crystal  symmetry  system  measured  method  remark  result
ordered Mg₀.₄Cd₀.₂Zn₀.₄S  I4̄m2, no. 119  -  -  r2SCAN+D3(BJ)-ATM  -  cell volume per atom 21.6 Å³ per atom
Al₂TeSe₄  I4/m, no. 87  -  -  M08-HX  -  calculated largest E_g near the Fermi energy 4.684 eV; calculated highest occupied to lowest unoccupied eigenvalue gap 4.684 eV
wurtzite-stannite Cu₂ZnGeS₄  Pmn2₁, no. 31  chlorine-for-sulfur substitution (ClS) (site 1 of 3), 1-in-16 replacement  -  SOGGA11  doubtful: it includes the strain energy of another functional's geometry  ΔE_sub 1.18 eV
InAl3P2SbAs  Cm  -  -  LDA  -  cell volume per atom 23.6 Å³ per atom
Ta₃B₂  P4/mbm, no. 127  copper-for-tantalum substitution (CuTa) (12-fold site), 16.7% Cu substitution  -  LDA  -  DOS within ~0.4 eV of E_F 0.260 states/eV per atom
ordered Mg₀.₅Zn₀.₅Te  -  film with its surfaces parallel to the (110) planes, around 11 angstroms thick, outermost tellurium swapped out for selenium  -  HISS  -  ionisation energy 6.33 eV
La₂PdCuGe₂  P6̄m2, no. 187  -  -  r²SCAN  -  a-axis lattice constant 4.313 Å; c-axis lattice parameter 8.450 Å
B3Si  Imma  Be substituting for B (site 1 of 4), 1 in 48  undoped B3Si (Imma): band gap 2.0 eV (diffuse reflectance)  HSE06  doubtful: the cell isn't fully relaxed  calculated largest E_g near the Fermi energy 1.066 eV; calculated highest occupied to lowest unoccupied eigenvalue gap 0.443 eV; net spin magnetic moment per cell 1 Bohr magnetons; largest single-site spin moment (m_max) 0.099 Bohr magnetons
ZnSnO3  R32  -  -  r2SCAN+rVV10  -  E_form -1.79 eV/atom
Cs₃AuO  P6₃/mmc, no. 194  (101̄0) surface plane, 20.1 Å slab  -  vdW-DF3-opt1  -  ionisation energy 3.18 eV
Ga₂Se₂Te  I4₁md, no. 109  bismuth-for-tellurium substitution (BiTe), 1-in-6 replacement  -  LDA  doubtful: it includes the strain energy of another functional's geometry  ΔE_sub 1.28 eV
La₃Au₈Al₃  P1̄, no. 2  neutral vacant lanthanum site (VLa) (8-fold site), 28 atoms per supercell  -  r2SCAN+rVV10+SOC  -  DOS within ~0.4 eV of E_F 0.464 states/eV per atom